DFT results

[PBE] CdGaS2Cl (P2/m): volume = 24.1 A^3/atom
[PBE+U] AgMnMoO4 (Imma): volume = 13.6 A^3/atom
[PET-OMAD-S (machine-learned potential)] Zn2BiNbN4 (Pm): volume = 13.1 A^3/atom
[PW91] InNaO (P4/mmm): volume = 17.7 A^3/atom
[PBEsol] Ga5AlN6 (R3), -2.4% biaxial strain in the (0001) plane: volume = 10.8 A^3/atom
[PBEsol] NaNbO3 (sodium niobate) (R3m): volume = 12.4 A^3/atom; vs expt.: NaNbO3 (Pbcm): volume 11.88 Å³/atom (diffraction)
[PBE] Ni2Bi3 (P-3m1): volume = 23.2 A^3/atom
[LDA] Si2CGe (P3m1), at 8 GPa: volume = 13.8 A^3/atom
[LDA] CoCuIn (P3m1): volume = 13.2 A^3/atom
[EAM (force field)] CoPd3 (P4/mmm): volume = 14.2 A^3/atom
[PET-MAD-S 1.6 (machine-learned potential)] hcp iridium, +2% biaxial strain in the (0001) plane: volume = 14.7 A^3/atom; vs expt.: unstrained Ir (Fm-3m): volume 14.15 Å³/atom (diffraction)
[r2SCAN+rVV10] β-NaFeO2-type lithium indium diselenide: volume = 26.0 A^3/atom
[rev-vdW-DF2] Sr3P2As4Cl4 (P3m1): volume = 25.4 A^3/atom
[r2SCAN] face-centered cubic cobalt: volume = 10.8 A^3/atom; vs expt.: volume 11.17 Å³/atom (diffraction)
[SevenNet-0 (machine-learned potential)] bixbyite indium oxide: volume = 13.7 A^3/atom; vs expt.: volume 12.94 Å³/atom (diffraction)
[SevenNet-l3i5 (machine-learned potential)] tetragonal tantalum (P4_2/mnm): volume = 18.7 A^3/atom; vs expt.: Ta (P-421m): volume 18.41 Å³/atom (diffraction)
[PBEsol] VSn2 (P6_422): volume = 19.0 A^3/atom; vs expt.: VSn2 (Fddd): volume 20.24 Å³/atom (diffraction)
[MACE-MPA-0 (machine-learned potential)] LaBN2 (P-1), +3% biaxial strain in the (010) plane: volume = 13.4 A^3/atom; vs expt.: unstrained LaBN2 (P-1): volume 12.64 Å³/atom (diffraction)
[MACE-MPA-0 (machine-learned potential)] Mg2CuO3 (Immm): volume = 10.3 A^3/atom
[SevenNet-l3i5 (machine-learned potential)] Rb3K3Au2O2 (P-4m2), +2.4% uniaxial strain along [110]: volume = 33.1 A^3/atom
[SevenNet-l3i5 (machine-learned potential)] Cd2TiSiO6 (P4/mmm): volume = 10.6 A^3/atom
[r2SCAN] Co3Ni2Si10 (R-3m), -2% uniaxial strain along [1-100]: volume = 12.5 A^3/atom
[SevenNet-l3i5 (machine-learned potential)] AlTaO4 (aluminum tantalate) (Cmmm): volume = 10.6 A^3/atom; vs expt.: AlTaO4 (C2/m): volume 11.73 Å³/atom (diffraction)
[PBEsol] SrPbHfTiO6 (Pmmm): volume = 12.9 A^3/atom
[PBE] SrSnNbTiO6 (F-43m), at 5 GPa: volume = 12.5 A^3/atom
[MACE-MPA-0+D3(BJ) (machine-learned potential)] WMoS3Se (P3m1), +1% biaxial strain in the (0001) plane: volume = 18.7 A^3/atom
[LDA] SnSSe (R3m): volume = 21.6 A^3/atom
[PBE+U] Eu2Rh3Ag7 (P2/m): volume = 20.5 A^3/atom
[PET-OMAD-S (machine-learned potential)] hexagonal molybdenum phosphide, -3% biaxial strain in the (10-10) plane: volume = 13.7 A^3/atom; vs expt.: unstrained MoP (P-6m2): volume 14.35 Å³/atom (diffraction)
[AM05] TaN (tantalum nitride) (P-62m), +3% biaxial strain in the (0001) plane: volume = 11.7 A^3/atom; vs expt.: unstrained TaN (P-62m): volume 11.34 Å³/atom (diffraction)
[SevenNet-l3i5+D3(BJ) (machine-learned potential)] TiSiO4 (titanium orthosilicate) (R-3m): volume = 20.5 A^3/atom
[SevenNet-0 (machine-learned potential)] IrCo5 (C2/m): volume = 11.5 A^3/atom